K4Cu2AsSb in Amm2 by RS-DDH => calculated E_gap 1.91 eV
SnPb7S2Se4Te2 in I4/mmm by HSE => calculated E_gap 0.40 eV
In3Al2P4Sb(11-20) in R3m, t_film = 8.3 Å by HSE => calculated E_gap 1.70 eV
Ti2WCo3Ge3(010) in Amm2, t_film = 5.2 Å by PBEsol+DMFT => calculated E_gap 0.00 eV
YPdGa(001) in Pnma, t_film = 11.3 Å by r²SCAN => calculated E_gap 0.00 eV
Ti3Pd4 in I4/mmm by rev-vdW-DF2 => calculated E_gap 0.00 eV
YZr3 in P63/mmc, (0001) surface, 7.8 Å film by mBEEF => calculated E_gap 0.00 eV
Mg2ZnO3, (001)-oriented film, ~13 Å slab cut parallel to the {100} planes of the cubic parent structure by DFT-LDA => calculated E_gap 1.58 eV
LaBi2Sb2(010) in Cmcm, t_film = 13.7 Å by GGA-PBEsol => calculated E_gap 0.00 eV
Sc4Ag2CuAl in R-3m by HISS => calculated E_gap 0.00 eV
yttrium selenide fluoride (YSeF) in P4/nmm by HSE => calculated E_gap 1.81 eV
RhTeCl in C2/m, two-dimensional structure, number of layers: 2 by HSEsol => calculated E_gap 1.85 eV; vs measured: bulk RhTeCl (C2/m): band gap 0.7 eV (295 K, transmission EELS excitation onset)
CePd2In in P63/mmc, (10-10) surface, 8.0 Å film by HSE12s => calculated E_gap 0.00 eV; vs measured: bulk CePd2In (P63/mmc): band gap 0 eV (a metal, no gap)
Ba2AlSiP in P2_1/m by HSE12 => calculated E_gap 0.83 eV
Co2ZnSi(110) in P4/mmm, t_film = 3.8 Å by HSE => calculated E_gap 0.00 eV
Sc2S2Se(100) in Immm, t_film = 11.1 Å by HSE12s => calculated E_gap 2.09 eV
Pd5Au(100) in C2/m, t_film = 11.3 Å by HSE12 => calculated E_gap 0.00 eV
PtZn in Pmmn by GGA-PBEsol => calculated E_gap 0.00 eV
MgCd2STe2 in Cm, (010) surface, 4.4 Å film by r2SCAN+D3(BJ)-ATM => calculated E_gap 2.86 eV
Hf2WIrO8(100) in Cmm2, t_film = 10.2 Å by HISS (remark: doubtful: the run may have ended in a false, metastable or unconverged electronic or spin state) => calculated E_gap 0.00 eV
RbTlI2 in R3m, (11-20) surface, 9.8 Å film by HISS => calculated E_gap 4.00 eV
Rb2NaAs in P6_3/mmc by HSEsol => calculated E_gap 0.57 eV
Li8TeSe3O16 in P2 by GW (G0W0@r2SCAN) => calculated E_gap 4.76 eV
Th2NSbO, (100)-oriented film, slab thickness of about 10 Å by GGA-PBEsol => calculated E_gap 0.00 eV